DFT results

* alpha-GaN: GGA-PBEsol (remark: without LO-TO splitting) ω_max(Γ) 678 1/cm; vs experiment: highest zone-centre phonon 692 cm⁻¹ (300 K, inelastic x-ray scattering)
* delta-WN [P-6m2]: r²SCAN V/N 10.2 A^3/atom; vs experiment: volume 10.23 Å³/atom (diffraction)
* SiO₂ [Ima2], ε_biax = -2.4% in the (001) plane: GGA-PBEsol maximum distance from O to its first-shell neighbors 1.625 Å, relative change in the (001) interplanar spacing -0.267 %
* Ni₄AuCuSn₂ [Amm2], ε_[100] = +1%, uniaxial: WC density of states within about 0.2 eV of the Fermi energy 0.589 states/eV per atom
* PdAu₃ [I4/mmm], +1.5% strain along [001], no Poisson relaxation: GGA-PBEsol density of states within about 0.2 eV of the Fermi energy 0.331 states/eV per atom, Fermi-surface average of vF 9.029 10⁵ m/s, energy difference ΔE with respect to the unstrained lattice 2.270 meV/atom, uniaxial stress (+ tensile, − compressive) 3.006 GPa
* ScIn₃O₆ [Cm]: GGA-PBE V/N 13.4 A^3/atom
* Co₂CuIn [P3m1]: GGA-PBE bulk resistivity × MFP, basal plane 9.620 10⁻¹⁶ Ω m², ρ0λ along c 13.52 10⁻¹⁶ Ω m²
* Ga₈Se₅S₃ [P3m1], ε_biax = -4.5% in the (0001) plane, all other strains zero: PBE+D3(BJ) mean nearest-neighbour (NN) spacing 2.377 Å, minimum distance from Ga to its nearest neighbors 2.323 Å, maximum distance from Ga to its first-shell neighbors 2.433 Å
* Li2TaNbO6 [R3], +2.4% biaxial strain in the (0001) plane: GGA-PBEsol theoretical min. direct gap 3.477 eV
* Nb₂O₅ [I4/mmm]: vdW-DF-cx V/N 19.0 A^3/atom; vs experiment: Nb2O5 (C2/c): volume 11.91 Å³/atom (diffraction)
* Sn₂HfTiO₆ [Amm2]: GGA-PBEsol V/N 13.3 A^3/atom
* Fe3Al3Se4O4 [R3m]: PET-OMat-S (machine-learned potential) lowest optical phonon frequency at Γ (imaginary shown as negative) -121.1 1/cm
* Tl₂O, two-dimensional structure: GGA-PBEsol conduction band minimum below the vacuum level 4.12 eV
* Sn₃C₂Ge [P6₃mc], ε_biax = -1.5% in the (0001) plane: revTPSS V/N 19.5 A^3/atom
* In₃GaSe₂S₂ [P3m1], ε_biax = -1.5% in the (0001) plane: PBE+D3(BJ) V/N 26.1 A^3/atom
* spinel Y₂ZnSe₄: HSE06 theoretical min. direct gap 1.137 eV
* magnetite (Fe₃O₄), +2.4% strain along [111], no Poisson relaxation: CHGNet 0.3.0 (machine-learned potential) (remark: not the ground state) energy difference ΔE with respect to the unstrained lattice -2.699 meV/atom, uniaxial stress (+ tensile, − compressive) 1.723 GPa
* Co₃Al [P3̄m1]: GGA-PBE (remark: not the ground state) product of resistivity and electron mean free path, averaged over directions 7.362 10⁻¹⁶ Ω m², bulk resistivity × MFP, basal plane 6.778 10⁻¹⁶ Ω m², ρ0λ along c 8.896 10⁻¹⁶ Ω m²
* Al₅P₂As₃ [R3m], ε_biax = -1% in the (0001) plane: GGA-PBE relative change in the (0001) interplanar spacing 0.513 %
* villiaumite (NaF): rSCAN theoretical min. direct gap 7.318 eV; vs experiment: band gap 12.0 eV (NaCl structure, approximate value)
* wurtzite GaAs [P6₃mc]: PET-OMat-S (machine-learned potential) polycrystalline shear modulus in the Voigt-Reuss-Hill approximation 37.88 GPa, Hill Young's modulus EH 93.27 GPa, elastic constant C11 112.6 GPa, elastic constant C12 38.26 GPa, elastic constant C13 21.55 GPa, elastic constant C33 132.6 GPa; vs experiment: GaAs (F-43m): Young's modulus 117 GPa; GaAs (phase not stated): shear modulus 46.6 GPa (isotropic average)
* EuCuC4 [I4/mmm]: PBE+U heat of formation 0.74 eV atom⁻¹
* P2O3 [Fd-3m]: CHGNet 0.3.0+D3(BJ) (machine-learned potential) V/N 17.8 A^3/atom; vs experiment: P2O3 (P21/m): volume 16.60 Å³/atom (diffraction)
* CsPbClBr₂ [P4/mmm], under 1 GPa pressure: HSE06 theoretical min. direct gap 2.384 eV; vs experiment: CsPbClBr2 (alloy, Pnma) at ambient pressure: band gap 2.59 eV
* AuIn3PAs3 [Amm2]: SevenNet-l3i5 (machine-learned potential) polycrystalline shear modulus in the Voigt-Reuss-Hill approximation 19.68 GPa, Hill Young's modulus EH 52.16 GPa, Poisson's ratio νH in the Hill approximation 0.325, aggregate compressional wave velocity VP 3.562 km s⁻¹, polycrystalline shear wave velocity 1.813 km s⁻¹, Debye temperature from elastic wave velocities 200.1 K
* 3R-MoS₂: GW (G0W0 from PBE) theoretical min. direct gap 2.305 eV
* MgZnO₂ [Pmc2₁]: GGA-PBE theoretical band gap Eg 2.03 eV; vs experiment: Mg0.5Zn0.5O (alloy): band gap 4.5 eV (film)
* MgCd2ZnSe4 [P1]: GGA-PBEsol heat of formation -0.74 eV atom⁻¹
* Al₂PSb [R3m]: PBE+D3 (remark: without LO-TO splitting) ω_max(Γ) 412 1/cm
* B2 MgY [Pm3̄m]: rSCAN V/N 27.6 A^3/atom; vs experiment: volume 27.65 Å³/atom (diffraction)
* GdRu₄Ga₈ [I4/mmm], ε_biax = +3% in the (001) plane: GGA-PBEsol theoretical band gap Eg 0.00 eV
* Ni₃S₂ [R32]: r²SCAN density of states within about 0.2 eV of the Fermi energy 0.397 states/eV per atom